{"compound": "tetragonal VHf4N4", "space_group": "I4/m", "system": "(110) facet, 9.8 Å thick", "method": "r2SCAN", "mean nearest-neighbour distance [Å]": 2.107, "slab thickness between the outermost nuclei [Å]": 8.634, "smallest interatomic separation [Å]": 2.056}
{"compound": "orthorhombic Ta2Si", "space_group": "Pnma", "system": "neutral vacant Ta site (9-fold site), periodic cell with 24 atoms", "method": "r2SCAN", "mean outward relaxation of the nearest neighbours around the defect [Å]": -0.046, "maximum change in position of a host atom [Å]": 0.126}
{"compound": "orthorhombic Sr3SSe2", "space_group": "Immm", "method": "HSE06", "calculated bandgap [eV]": 3.17}
{"compound": "rhombohedral CdI2", "space_group": "R-3m", "system": "two-dimensional crystal, 1L", "experiment": "CdI2 (P63mc): smallest direct gap 3.8 eV (at an unstated temperature, by optical reflectivity, on a single crystal)", "method": "HSE06+D3", "calculated lowest direct bandgap [eV]": 3.689}